Calculated properties

At the r²SCAN level, SrTiF4 (space group I41/amd) shows a volume of 13.6 Å³/atom. At the r²SCAN+D4 level, SbNH3Cl5 (space group P1) shows an energy of formation of -0.68 eV/atom. At the r²SCAN+rVV10 level, ordered Ge0.5Si0.5HCl3 (space group Pmn21) shows a net moment of 0.00 μB/atom. According to PBEsol, CaNiGeH (space group P4/nmm) has a logarithmic mean energy of the phonons that couple of 12.6 meV, a London penetration depth without defects of 52 nm, a coherence length without defects of 4990 nm and a product of λ and the phonons' mean square energy of 201 meV². At the r²SCAN level, Ra2ScNbO6 (space group R-3m) shows an energy of formation of -3.27 eV/atom. At the r²SCAN0 level, Cs2NaAl3F12 (space group R-3m) shows a net moment of 0.00 μB/atom. At the PBE level, Ca2InNbO6 (space group P21/c) shows a density of 4.97 g/cm³, an energy above competing phases of 6 meV/atom and a cohesive energy of 5.80 eV/atom. According to PBE, NaTlTe2 (space group I-42d) has a volume of 41.5 Å³/atom. At the r²SCAN+U+rVV10 level, Zn2CoMnO4 (space group Pc) shows an energy of formation of -1.62 eV/atom. According to PET-MAD, harmonic (on a structure that the potential relaxed and DFT didn't), As2O3 (arsenic trioxide) (space group P212121) has a lowest optical phonon at Γ (negative if imaginary) by a learned potential of 20 cm⁻¹, a highest phonon at Γ without the LO shift by a learned potential of 803 cm⁻¹, a lowest phonon among the waves that double the cell (negative if imaginary) by a learned potential of 14 cm⁻¹ and a top of the phonon spectrum by a learned potential of 806 cm⁻¹. Experimentally, As2O3 (P21/c) has a highest zone-centre phonon of 814 cm⁻¹ (Raman). At the HSE06 level, ordered Mg0.5Cd0.5CO3 (space group P-31c) shows a computed least direct gap of 6.10 eV. At the r²SCAN level, KBaSb (space group P-62m) shows a density of 4.03 g/cm³ and a cohesive energy of 2.78 eV/atom. According to PBE, Tl2HfBr6 (space group P21/c) (no spin) has an energy of formation of -1.23 eV/atom. At the PBE level, ScTa2B6 (space group R-3m) shows a computed band gap of 0.00 eV. At the r²SCAN+U level, Mo2O3 (molybdenum(III) oxide) (space group Immm) shows a net moment of 0.00 μB/atom. At the HSEsol level, K2BaBr4 (space group I-42d) shows a volume of 32.9 Å³/atom.